First-principles data

Cu2CdSnTe4 (I-42m), +1.5% uniaxial strain along [100] / MACE-MPA-0 (machine-learned potential) / volume per atom: 31 A^3/atom
ZrPt2In5 (I4/mmm, #139) / PET-OMat-S (machine-learned potential) / volume per atom: 21 A^3/atom
Hf2ZrVO8 (Pmm2, #25) / MACE-MPA-0 (machine-learned potential) / volume per atom: 20 A^3/atom
GaS (Fm-3m) / DFT (PBEsol) / volume per atom: 17 A^3/atom; vs observed: GaS (P63/mmc): volume = 21.57 Å³/atom (diffraction)
InLuGe2O7 (C2/m, #12) / DFT (PBEsol) / volume per atom: 13 A^3/atom
RbClF (I4/mmm, #139) / r2SCAN meta-GGA / volume per atom: 25 A^3/atom
In4B3P6Sb (R3m) / r2SCAN+rVV10 / volume per atom: 20 A^3/atom
ordered Ge0.6Sn0.4Se0.2Te0.8 (Imm2, #44) / PET-MAD-S 1.6 (machine-learned potential) / volume per atom: 29 A^3/atom
Ag5In2 (Cccm) / r2SCAN meta-GGA / volume per atom: 19 A^3/atom
Bi3SbSe2Te4 (Pm, #6), +1% biaxial strain parallel to (010) / GFN1-xTB (tight binding) / volume per atom: 29 A^3/atom
C4H8N2O3 (P21, #4), under 3 GPa pressure / HSE06+D3 / volume per atom: 7 A^3/atom; vs observed: C4H8N2O3 (P21) at ambient pressure: volume = 8.03 Å³/atom (90 K, diffraction)
NiFe2TiO6 (R3, #146) / rigid-ion Morse (force field) / volume per atom: 10 A^3/atom